Formula  Symmetry  System  Method  Result  expt.
Mg3CdCo2Te6  Pm  -  SevenNet-l3i5 (machine-learned potential)  lowest optical-branch frequency at the BZ center (negative for an imaginary mode) 22.24 cm^-1  -
orthorhombic BAl₂N₃  Immm  -  DFT (PBEsol)  lowest optical-branch frequency at the BZ center (negative for an imaginary mode) -705.4 cm^-1; mean electronic dielectric constant ε_∞ 6.546; mean long-wavelength refractive index 2.558  -
rhombohedral GaAlN₂  R-3m  at 12 GPa  DFT (PBEsol)  lowest optical-branch frequency at the BZ center (negative for an imaginary mode) 219.2 cm^-1; mean electronic dielectric constant ε_∞ 6.055; mean long-wavelength refractive index 2.461; double refraction (n_e − n_o) 0.012  Al0.5Ga0.5N (alloy, P63mc): electronic permittivity = 4.4 (film, in the basal plane, infrared ellipsometry)
cubic CsPbF₃  Pm-3m  -0.5% uniaxial deformation along [001]  DFT (PBEsol)  lowest optical-branch frequency at the BZ center (negative for an imaginary mode) -73.68 cm^-1  -